DFT results

STe3Zn4 in R3m, rhombohedral, neutral Zn_{Te} defect (site 3 of 3), supercell size: 32 atoms; LC-ωPBE (remark: doubtful: the k-mesh, or the interpolation on it, may be too coarse); computed widest gap in the density of states around E_F: 1.874 eV; computed ε(lowest unoccupied) − ε(highest occupied): 1.874 eV
Y6UO12 in R-3, neutral Y vacancy, 38-atom cell; HSE06; computed widest gap in the density of states around E_F: 1.693 eV; computed ε(lowest unoccupied) − ε(highest occupied): 0.688 eV; total spin moment m_s of the cell: 3 μB; highest spin moment of any atom: 0.727 μB
TiO2-II in Pbcn; r2SCAN+SOC; computed widest gap in the density of states around E_F: 3.087 eV; computed ε(lowest unoccupied) − ε(highest occupied): 3.087 eV [experimental value: TiO2 (Pbcn): band gap 3.18 eV (powder, nanostructure, valence-loss EELS and UV-VIS diffuse reflectance)]
zinc-blende GaP in F-43m, cubic, Cu_{Ga} defect, 1 out of 27; r2SCAN (remark: doubtful: the moment doesn't fit the electron count, so bands are partly filled on this k-mesh); computed widest gap in the density of states around E_F: 1.521 eV; computed ε(lowest unoccupied) − ε(highest occupied): 0.000 eV [experimental value: undoped GaP (zincblende, F-43m): band gap 2.25 eV (indirect)]
Rb2NbSeCl5 in I4mm; HSE06; computed widest gap in the density of states around E_F: 2.572 eV; computed ε(lowest unoccupied) − ε(highest occupied): 2.572 eV
Ca4NiO6 in R-3c, rhombohedral; HSE06; computed widest gap in the density of states around E_F: 3.140 eV; computed ε(lowest unoccupied) − ε(highest occupied): 3.140 eV
In2Al3Sb5 in I-4m2, Te substituting for Sb (site 2 of 3), 1 in 15; HSE06; computed widest gap in the density of states around E_F: 1.191 eV; computed ε(lowest unoccupied) − ε(highest occupied): 0.000 eV
Rb2CN2 in C2/m, neutral Rb interstitial, 35-atom cell; r2SCAN; computed widest gap in the density of states around E_F: 2.348 eV; computed ε(lowest unoccupied) − ε(highest occupied): 0.695 eV
Pb3TeO4I2 in C2; r2SCAN; computed widest gap in the density of states around E_F: 2.162 eV; computed ε(lowest unoccupied) − ε(highest occupied): 2.162 eV
beta-N4Si3, In_{Si} defect, 1 out of 12; HSE03 (remark: doubtful: the moment doesn't fit the electron count, so bands are partly filled on this k-mesh); computed widest gap in the density of states around E_F: 4.855 eV; computed ε(lowest unoccupied) − ε(highest occupied): 0.000 eV; total spin moment m_s of the cell: 0.742 μB; highest spin moment of any atom: 0.248 μB [experimental value: undoped N4Si3 (amorphous): band gap 5.0 eV (approximate value)]
AlAs6Ga7P2 in R3m, rhombohedral, In_{Ga} defect (site 4 of 7), 1 out of 21; HSE06; computed widest gap in the density of states around E_F: 1.686 eV; computed ε(lowest unoccupied) − ε(highest occupied): 1.686 eV
Cd3HgSe6Zn2 in Cm, monoclinic, neutral V_{Cd} defect (site 2 of 3), supercell size: 36 atoms; DD-PBE0; computed widest gap in the density of states around E_F: 0.846 eV; highest spin moment of any atom: 0.180 μB
kieserite-type CoH2O5S, N_{O} defect (next to 1 H and 1 S), with 10% nitrogen; B3PW91 (remark: doubtful: the run may have ended in a false, metastable or unconverged electronic or spin state); computed widest gap in the density of states around E_F: 1.376 eV; computed ε(lowest unoccupied) − ε(highest occupied): 1.376 eV; total spin moment m_s of the cell: 5 μB; highest spin moment of any atom: 2.666 μB
B4Mg in Pnma, orthorhombic; HSE06; computed widest gap in the density of states around E_F: 0.703 eV; computed ε(lowest unoccupied) − ε(highest occupied): 0.703 eV
Cd4GeO16Sn5 in P-1, triclinic, neutral V_{O} defect (site 2 of 8), supercell size: 52 atoms; HSE06; computed widest gap in the density of states around E_F: 2.301 eV; computed ε(lowest unoccupied) − ε(highest occupied): 2.301 eV
C4F2O2Tl in P-1, triclinic, P_{O} defect (site 2 of 2), with 12.5% phosphorus; HSE06 (remark: doubtful); computed widest gap in the density of states around E_F: 1.071 eV
MgS2Zn in P-4m2, tetragonal, In_{Zn} defect, 1 out of 8; r2SCAN+D3(BJ); computed widest gap in the density of states around E_F: 2.377 eV; computed ε(lowest unoccupied) − ε(highest occupied): 0.000 eV
F6MgTi in P-31c, trigonal; HSE12; computed widest gap in the density of states around E_F: 7.620 eV; computed ε(lowest unoccupied) − ε(highest occupied): 7.620 eV
F5Li3OV in P1, triclinic; HSE06 (remark: doubtful); computed widest gap in the density of states around E_F: 4.382 eV
As5BGa4 in I-4, tetragonal, Bi_{As} defect (next to 4 Ga), 1 out of 15; DD-r2SCANH; computed widest gap in the density of states around E_F: 1.478 eV; computed ε(lowest unoccupied) − ε(highest occupied): 1.478 eV
AlGa4Sb5 in I-4, tetragonal; LDA; computed widest gap in the density of states around E_F: 0.437 eV; computed ε(lowest unoccupied) − ε(highest occupied): 0.437 eV [experimental value: Al0.2Ga0.8Sb (alloy, F-43m): band gap 0.94 eV (300 K, cast ingot, p-type 8.6e17 to 2.8e18 cm-3, optical)]
HfS2Se2Zr in P21/m, monoclinic, neutral Zr_{Hf} defect, supercell size: 24 atoms; LDA; computed widest gap in the density of states around E_F: 0.477 eV; computed ε(lowest unoccupied) − ε(highest occupied): 0.477 eV
AgCs2F6Sc in Fm-3m, cubic; HSE06; computed widest gap in the density of states around E_F: 5.718 eV; computed ε(lowest unoccupied) − ε(highest occupied): 5.718 eV
Ca2O4Sn in Pbam, orthorhombic, Bi_{Ca} defect, 1 out of 8; vdW-DF; computed widest gap in the density of states around E_F: 2.583 eV; computed ε(lowest unoccupied) − ε(highest occupied): 0.000 eV [experimental value: undoped Ca2O4Sn (Pbam): band gap 5.05 eV]
BaO8V3 in P21/m, monoclinic; HSE12 (remark: doubtful); computed widest gap in the density of states around E_F: 3.537 eV
antifluorite Li2S in Fm-3m, cubic; r2SCAN; computed widest gap in the density of states around E_F: 3.854 eV; computed ε(lowest unoccupied) − ε(highest occupied): 3.854 eV
HgGa4Sb4Se in R3m, Al substituting for Ga (site 4 of 4), 1 in 16; r2SCAN; computed widest gap in the density of states around E_F: 0.238 eV; computed ε(lowest unoccupied) − ε(highest occupied): 0.238 eV
Au3CsK2Sb2 in R-3m, rhombohedral; DD-r2SCANH; computed widest gap in the density of states around E_F: 1.649 eV; computed ε(lowest unoccupied) − ε(highest occupied): 1.649 eV
SrCa2Te3 in P-3m1; HSE06; computed widest gap in the density of states around E_F: 2.357 eV; computed ε(lowest unoccupied) − ε(highest occupied): 2.357 eV
RbICl in P-1; HSE06; computed widest gap in the density of states around E_F: 3.001 eV; computed ε(lowest unoccupied) − ε(highest occupied): 3.001 eV
Ag2CaO4 in I41/a, tetragonal; HSE06; computed widest gap in the density of states around E_F: 2.584 eV; computed ε(lowest unoccupied) − ε(highest occupied): 2.584 eV
HHfITe in R3m, rhombohedral, neutral V_{I} defect, supercell size: 28 atoms; r2SCAN+D3(BJ) (remark: doubtful: the moment doesn't fit the electron count, so bands are partly filled on this k-mesh); computed widest gap in the density of states around E_F: 0.710 eV; computed ε(lowest unoccupied) − ε(highest occupied): 0.000 eV